Simulation summary

At the r2SCAN level, Pt4Si(113) (space group P4/nmm) shows a work function of 5.49 eV.
At the a fit to the RPA's screening (on r2SCAN's bands) level, NiSi3P4 (space group I-42m) shows an inverse range of the screening of 1.29 Å⁻¹.
At the r2SCAN+rVV10 level, SbAs3Te6(100) (space group P21/m) shows a surface energy of 0.21 J/m2.
According to r2SCAN, KDyS2 (space group P63/mmc) has an elongation of the equilibrium shape of 1.06, a flatness of the equilibrium shape of 1, a share of the equilibrium shape on its main form of face of 41 %, a mean surface energy of the equilibrium shape of 0.60 J/m², a formation energy of a 5 nm particle of -2.059 eV per atom and a sphericity of the equilibrium shape of 0.93.
According to HSE06, Cu2MnSiSe4 (space group Pmn21) has a calculated band gap of 2.14 eV.
According to r2SCAN+rVV10, Na2MgBr2Cl2 (space group Pbam) has a net magnetic moment of 0.00 μB/atom.
According to r2SCAN, Sc2AlB6 (space group P6/mmm) has a volume of 9.4 Å³/atom.
According to r2SCAN+U, Ba2YCoO5(001) (space group P21/c) (on: anion) has an adsorption energy of H on an anion of -1.44 eV.
According to r2SCAN, Sc6TeO12 (space group R-3) has a density of 4.53 g/cm³, an energy above competing phases of -23 meV/atom and a cohesive energy of 6.52 eV/atom.
According to r2SCAN, BaGa2Se4 (space group Cccm) has a formation energy of -1.28 eV/atom.
According to r2SCAN+rVV10, the (20-21) surface of CeAl2Ge2 (space group P-3m1) has a work function of 4.12 eV.
At the HSE06 level, LiAg3O2 (space group Ibam) shows a calculated least direct gap of 1.87 eV, a calculated band gap with spin-orbit coupling of 1.85 eV, a density of 7.04 g/cm³ and an energy above competing phases of 7 meV/atom. In the lab, it shows a density of 7.04 g/cm³.
According to PBEsol, Nb5Cu (space group P4/mmm) has a volume of 16.6 Å³/atom.
At the HSE06+D3 level, Al2SiTe (space group I-42d) shows a formation energy of -0.13 eV/atom.
At the r2SCAN level, LaZnTl (space group P63/mmc) shows a net magnetic moment of 0.00 μB/atom.
According to r2SCAN, hexagonal diamond Si (space group P63/mmc) has a volume of 20.1 Å³/atom. Measurements on Si (Fd-3m) find a volume of 20.02 Å³/atom (298 K, diffraction).